Calculated properties

crystal & space group & theory & remark & result & experimental value \\
\hline
F6O6Sb4Zn3 & I-43m & r2SCAN & - & calculated least direct gap 3.55 eV & - \\
Cu3KS2 & C2/m & HSE06 & - & calculated least direct gap 1.62 eV & band gap 1.46 eV (powder, UV-vis absorption) \\
Se3SnZr & Pnma & HSE06 & - & calculated least direct gap 1.19 eV & band gap 1.0 eV (orthorhombic needle-like phase, single crystal, 300 K, spectroscopic ellipsometry) \\
C3FeKN3 & Fm-3m & HSE06 & - & calculated least direct gap 4.46 eV & - \\
BaO11Ta2V2 & R-3m & r2SCAN & - & calculated least direct gap 3.08 eV & band gap 2.36 eV (powder, UV-vis diffuse reflectance) \\
BaN2Si & Cmce & r2SCAN & - & calculated least direct gap 3.57 eV & optical gap 4.1 eV (roughly, at an unstated temperature) \\
BiErGeO5 & Pbca & r2SCAN & 4f levels left out & calculated least direct gap 4.10 eV & - \\
Cl3MoNbO4 & P1 & HSE06 & - & calculated least direct gap 3.31 eV & - \\
NaNbO2 & P63/mmc & HSE06 & - & calculated least direct gap 2.41 eV & - \\
InO8SbZr2 & C2/m & HSE06 & - & calculated least direct gap 4.00 eV & - \\
Mg2P3Cl & C2/c & r2SCAN & - & calculated least direct gap 2.08 eV & - \\
rhombohedral KNbO3 & R3m & HSE06 & - & calculated least direct gap 4.63 eV & - \\
Ba11F4Se6Te3 & R-3m & HSE06 & - & calculated least direct gap 2.51 eV & - \\
CaHfN2 & R-3m & HSE06 & - & calculated least direct gap 2.34 eV & - \\
CuLaSe2 & P3m1 & HSE06 & - & calculated least direct gap 2.52 eV & - \\
Cd2F2O & P-3m1 & HSE06 & - & calculated least direct gap 2.36 eV & - \\
CuCr2O7 & Cmcm & r2SCAN+U & - & calculated least direct gap 1.18 eV & - \\
AlH6MgNa & R3 & HSE06 & - & calculated least direct gap 3.47 eV & - \\
CsCdScTe3 & Cmcm & HSE06 & - & calculated least direct gap 1.81 eV & - \\
Cu2GeS4Tl2 & Ccce & HSE06+D3 & - & calculated least direct gap 1.77 eV; density 6.54 g/cm³; energy above competing phases 9 meV/atom & - \\
gamma-H2Mg & - & HSE06 & - & calculated least direct gap 4.88 eV & - \\
RbSiHSe & P21/m & HSE06 & - & calculated least direct gap 1.48 eV & - \\
CsLiWO4 & P31c & HSE06 & - & calculated least direct gap 6.40 eV & - \\
HfN2S2Tb2 & P2/m & r2SCAN & 4f levels left out & calculated least direct gap 1.21 eV & - \\